Calculated properties

[r2SCAN] rhombohedral MoB2, Pb atom occupying a Mo lattice site, 1 out of 8: substitution energy = 7.4 eV
[rVV10] CuAs2Se (space group P3m1), Fe atom occupying a Cu lattice site, 1 out of 9: a = 3.838 Å, c = 7.070 Å, average distance from the dopant site to its 4 nearest neighbors = 2.335 Å, volume change per atom = 0.606 %
[r²SCAN-L] VB (001) surface (space group Pnma), t_film = 6.4 Å: density of electronic states g(E) within roughly 0.2 eV on either side of the Fermi level = 0.709 states/eV per atom
[PBEsol] MnBaO3 (space group R3m), neutral O vacancy (site 1 of 3), supercell size: 30 atoms, reference: pure elements: defect formation energy = 3.6 eV
[PBEsol] Sn4AuNi (101) surface (space group P4/mmm), t_film = 11.2 Å: E_vac − EF = 4.2 eV
[r2SCAN] NiScSi3 (space group Cmmm): a = 3.832 Å, lattice parameter b = 20.61 Å, c = 3.821 Å
[r2SCAN] Al3Zr2 (space group Fdd2): a = 9.591 Å, lattice parameter b = 13.94 Å, c = 5.568 Å, crystallographic density Dx = 4.699 g cm⁻³, avg. NN distance rNN = 2.734 Å, minimum nearest-neighbour distance = 2.637 Å [experimental value: a = 9.601, b = 13.91, c = 5.578 Å (on the paper's own axes), density = 4.7 g/cm³ (X-ray density)]
[r2SCAN] Pt4NiCu11 (space group Fmmm), neutral Pt-on-Cu antisite (site 5 of 5), 32-atom cell: density of electronic states g(E) within roughly 0.4 eV on either side of the Fermi level = 0.646 states/eV per atom